First-principles data

According to HISS+SOC, a (110) slab of InZnHf₂ (about 8 Å thick, with Ga for the outermost In) has a computed band gap of 0.0 eV.
According to DFT-r2SCAN, a (101)-oriented Li₆S₂Se surface (#139) (4.0 Å film) has an ionization potential of 5.1 eV.
At the DFT-HSE06 level, the (100) surface of CsCuF3 (P4/mbm) (12.9 Å film) shows a magnetic moment of 0.2 μB/atom.
At the r2SCAN+rVV10 level, Cu(Pt) in L12 Ni₃Pt (1 in 8) (remark: doubtful: the cells may be in different spin or electronic states, so their differences needn't come from the stated change) shows a substitution energy of 0.5 eV.
According to HISS, a (100)-oriented perovskite FeNaF₃ surface (11.3 Å film) has a magnetic moment of 0.8 μB/atom.
At the DFT-HSE06 level, Ni(Ir) in IrAs₃ (#204) (1 in 8) shows a computed gap between filled and empty levels of 0.000 eV.
According to DFT-PBEsol, Tl(Sn) in a sheet of SnPS₃ (16.7% Tl) has a height between the outermost atoms of 3.714 Å, a mean distance from the doped site to its 6 nearest neighbours of 3.251 Å and a change in area per atom of 3.459 %.
At the DFT-PBEsol level, a (112̄0) slab of AlAuTi (about 11 Å thick, with In for the outermost Al) shows a work function of 4.5 eV.
At the DFT-r2SCAN level, Sb(S) in NaHS (#160) (1 in 12) shows a substitution energy of 3.4 eV.
According to DFT-PBEsol, Al₂Sr₃O₆ (#139) has an elastic constant C13 of 62.62 GPa, an elastic constant C33 of 236.2 GPa, an elastic constant C44 of 70.73 GPa, a Poisson's ratio (Hill average) of 0.263, a longitudinal speed of sound in a polycrystal of 6.843 km/s and a transverse speed of sound in a polycrystal of 3.883 km/s.
According to DFT-PBEsol, a (101)-oriented Pd₄SrSi₄ surface (#87) (8.0 Å film) has a computed band gap of 0.0 eV.
According to DFT (LDA), the (110) surface of NiAl4 (I4/mmm) (7.8 Å film) (remark: doubtful) has a density of states within about 0.2 eV of the Fermi level of 0.549 states/eV per atom.
At the DFT-r2SCAN level, a neutral O vacancy in BaIrGaO6 (P312) (27-atom cell) shows a density of states within about 0.4 eV of the Fermi level of 0.462 states/eV per atom.
At the DFT-PBEsol level, neutral S(Al) in AlCu₂CaS₄ (#121) (32-atom cell) shows a density of states within about 0.4 eV of the Fermi level of 0.272 states/eV per atom.
At the r2SCAN+D3(BJ) level, S(P) in HgP₂ (#164) (1 in 18) shows a computed gap between filled and empty levels of 0.000 eV.
Experimentally, CoRh2Sb (I4/mmm) has a saturation moment per atom of 0.65 μB (tetragonal D0_22 Heusler, single crystal, 2 K, magnetometry). According to DFT (LDA), tetragonal Heusler CoRh₂Sb has a magnetic moment of 0.5 μB/atom.
According to DFT-HSE06, Si substituting for As in CaPd2PAs (I4mm) (1 in 9) (remark: doubtful: it includes the strain energy of another functional's geometry) has a substitution energy of -0.2 eV.
At the DFT-HSE06 level, KLi2AcBi2 (P-3m1) shows a formation energy of -0.8 eV/atom.
According to DFT-r2SCAN, IrNaRb₂Br₆ (#164) has a computed smallest direct gap of 2.125 eV.
According to DFT-r2SCAN, neutral Ti(W) in TiWC₂ (#25) (32-atom cell, from the pure elements) has a formation energy of -0.5 eV.
According to HSE12s, a (101)-oriented W₂Ti surface (#139) (11.9 Å film) (remark: doubtful: it includes the strain energy of another functional's geometry) has a surface energy of 3.2 J/m2.
According to DFT (LDA), Cl(Se) in Pb₂MgS₂Se (#156) (1 in 4) has a substitution energy of -0.6 eV.
According to DFT-r2SCAN, a (001) slab of PtFe₂ (about 11 Å thick, with Co for the outermost Fe) has a magnetic moment of 2.0 μB/atom.
According to DFT-HSE06, a (11-20) film of Zr3O (about 11 Å thick, with Sn for the outermost Zr) has a density of states within about 0.2 eV of the Fermi level of 0.422 states/eV per atom.